SnSi₂Ge₃ in #44 was studied in GGA-PBEsol, where its volume per atom equals 23.4 Å³ per atom.
Within MACE-MPA-0+D3(BJ) (machine-learned potential), LiAgCl₂ in #123 is found to have a volume per atom of 19.5 Å³ per atom.
WTaIrPt in #25 was studied in GGA-PBE, where its volume per atom equals 15.8 Å³ per atom.
B2 TiPt in #221 was studied in LDA, where its volume per atom equals 15.1 Å³ per atom. As measured, it has a volume of 16.26 Å³/atom (diffraction).
Within SCAN, NbW in #65 (at 9 GPa) is found to have a volume per atom of 16.0 Å³ per atom.
Within PET-OMAD-S (machine-learned potential), Zn₂SnGeO₆ in #146 is found to have a volume per atom of 10.6 Å³ per atom.
bismuth niobate (BiNbO₄) in #65 (at 12 GPa) was studied in MACE-MPA-0+D3(BJ) (machine-learned potential), where its volume per atom equals 13.5 Å³ per atom. Measurements on BiNbO4 (P-1) at ambient pressure find a volume of 13.55 Å³/atom (diffraction).
indium phosphide (InP) was studied in PBE+D3(BJ), where its volume per atom equals 25.8 Å³ per atom. Experiment gives it a volume of 25.41 Å³/atom (diffraction).
CsKCr₄O₉ in #12 was studied in PBE+U, where its volume per atom equals 14.2 Å³ per atom.
Within vdW-DF-C09, TaNb₂PO₁₀ in #6 is found to have a volume per atom of 13.0 Å³ per atom.
Within GGA-PBEsol, Nb2CN in P3m1 is found to have a volume per atom of 13.3 Å³ per atom.
Within GGA-PBEsol, Zr₂VN₃ in #12 (+2% biaxial strain in the (001) plane) is found to have a volume per atom of 11.3 Å³ per atom.